DFT results

| formula | space group | case | theory | remark | result | observed |
|---|---|---|---|---|---|---|
| trigonal VHfS4 | P-3m1 | (0001) plane strained biaxially by -3.6% | rev-vdW-DF2 | - | lattice parameter a 3.327 Å; lattice constant c 11.56 Å; density ρ 5.362 g cm⁻³; average nearest-neighbor distance 2.433 Å; smallest first-neighbour distance of sulfur 2.379 Å; d_max from S to its first coordination shell 2.487 Å | - |
| tetragonal Ti2GaCuS6 | P4/mmm | - | DFT (r2SCAN) | doubtful | DOS at the Fermi level 0.423 states/eV per atom | - |
| GeSc2Te4 | - | isolated sheet | DFT (PBE) | - | ionization potential 5.38 eV | - |
| LaScAl2O6 | R32 | - | DFT (r2SCAN) | - | theoretical band gap 4.18 eV | - |
| InAl2Sb3 | P3m1 | - | hybrid DFT (HSE06) | - | theoretical band gap 1.52 eV | - |
| tetragonal CdCaO2 | P4/mmm | - | HSEsol | - | theoretical band gap 0.00 eV | Cd0.5Ca0.5O (alloy, Fm-3m): optical gap 2.83 eV |
| rhombohedral ZrHfS4 | R-3m | - | MACE-MPA-0 (machine-learned potential) | - | ΔEf -1.34 eV atom⁻¹ | - |
| orthorhombic gallium (Ga) | Cmce | (001) plane strained biaxially by -4.5% | DFT (PBEsol) | doubtful | cell volume per atom 18.5 Å^3/atom | unstrained Ga (Cmce): volume 19.59 Å³/atom (diffraction) |
| orthorhombic WHfSiGe | Pmmm | - | DFT (r2SCAN) | - | N(E) within ~0.4 eV of EF 0.481 states/eV per atom | - |
| tetragonal InScN2 | P4/mmm | - | DFT (PBE) | - | CBM effective mass 0.08 m_e | - |
| rhombohedral TaHfC2 | R-3m | - | DFT (PBE) | - | N(E) within ~0.2 eV of EF 0.221 states/eV per atom | - |
| Ga2SeS | P-3m1 | - | HSE06@PBE | - | theoretical band gap 2.01 eV | - |
| hexagonal NbTaC2 | P-6m2 | (0001) plane strained biaxially by +1.6% | DFT (r2SCAN) | - | N(E) within ~0.2 eV of EF 0.420 states/eV per atom; ⟨vF⟩ 6.489 10⁵ m/s; strain energy per atom 11.48 meV atom⁻¹; ⟨σ∥⟩ (tension positive) 8.406 GPa | - |
| orthorhombic CdVLu | Fmm2 | - | DFT (PBE) | - | magnetization M 0.00 μB per atom | - |
| trigonal W4S3Se3Te2 | P3m1 | - | hybrid DFT (HSE06) | - | theoretical smallest direct gap 1.248 eV | - |
| ZnCrMnO4 | C2/c | - | DFT (r2SCAN) | - | maximum site-projected spin moment 3.740 Bohr magnetons | - |
| AlCu | P-6m2 | +2% uniaxial strain along [1-100], other dimensions held | DFT (PBEsol) | doubtful | tension-positive uniaxial stress 2.938 GPa | - |
| monoclinic V2Rb4O7 | C2/m | - | PBE+U | - | maximum site-projected spin moment 0.000 Bohr magnetons | - |
| YOBr | - | sheet, on the lattice of SbOBr | DFT (LDA) | - | CBM depth below vacuum 2.96 eV | - |
| NiCu2 | Immm | - | DFT (LDA) | - | N(E) within ~0.2 eV of EF 0.532 states/eV per atom; ⟨vF⟩ 4.911 10⁵ m/s | - |
| cubic CuNi2Ti | Fm-3m | - | DFT (PBEsol) | - | cell volume per atom 11.8 Å^3/atom | - |
| monoclinic CoLiF4 | P21/c | - | PBE0 | not the ground state | maximum site-projected spin moment 3.172 Bohr magnetons | ordered moment 3.62 μB (for Co, 2 K, neutron powder diffraction) |
| Fe2RuPd | Pmmm | - | DFT (PBEsol) | - | theoretical band gap 0.00 eV | - |
| monoclinic SnPb5S4Se2 | C2/m | uniaxial strain ε = -1.5% along [010] | DFT (r2SCAN) | - | hole eff. mass (directional harmonic avg.) 0.140 m_e | - |